First-principles data

When monoclinic Hg₄Zn₄S₅Se₃ (space group Cm) is calculated with GGA-PBEsol, the lattice constant a is 15.05 angstrom, the lattice parameter b is 4.022 angstrom, the unit cell dimension c is 14.02 angstrom, the mass per unit volume is 6.484 g/cm^3, the average nearest-neighbour interatomic distance is 2.401 angstrom and the cell angle beta (conventional cell) is 118.1 °.

When Rb2GeSe3 (space group C2/m) (-1.6% uniaxial strain along [001]) is calculated with GGA-PBEsol, the lattice constant a is 13.81 angstrom, the lattice parameter b is 7.080 angstrom, the unit cell dimension c is 9.826 angstrom, the mass per unit volume is 3.987 g/cm^3, the average nearest-neighbour interatomic distance is 2.688 angstrom and the min. Se–1NN distance is 2.309 angstrom. As measured, Rb2GeSe3 (C2/m) has a = 13.885, b = 7.133, c = 9.984 Å (X-ray diffraction, on the paper's own axes).

We ran GGA-PBEsol on trigonal MnZnSe₂ (space group P3m1) (-0.8% biaxial strain in the (11-20) plane) and found that its lattice constant a is 4.027 angstrom, its unit cell dimension c is 6.588 angstrom, its mass per unit volume is 4.953 g/cm^3, its average nearest-neighbour interatomic distance is 2.454 angstrom, its min. Se–1NN distance is 2.435 angstrom and its longest center-to-vertex distance in the Se coordination polyhedron is 2.496 angstrom. When unstrained Zn0.5Mn0.5Se (alloy, wurtzite, P63mc) is measured, the density is 4.7869 g/cm³ (X-ray density, X-ray diffraction).

We ran GGA-PBEsol on 312 MAX phase Ti₃C₂Ge (+0.8% biaxial strain in the (0001) plane) and found that its lattice constant a is 3.092 angstrom, its unit cell dimension c is 17.63 angstrom, its mass per unit volume is 5.466 g/cm^3, its average nearest-neighbour interatomic distance is 2.209 angstrom, its min. Ge–1NN distance is 2.732 angstrom and its longest center-to-vertex distance in the Ge coordination polyhedron is 3.092 angstrom. Experimentally, unstrained Ti3C2Ge (312 MAX phase, P63/mmc) has a density of 5.6 g/cm³. Experimentally, unstrained Ti3C2Ge (P63/mmc) has a = 3.087 Å (powder, X-ray diffraction).